Calculated properties

* PbSbO2I in Cmcm: hybrid DFT (HSE06) calculated VBM–CBM gap 2.5 eV [measured: PbSbO2I (alloy, I4/mmm): band gap = 2.48 eV (UV/Vis diffuse reflectance)]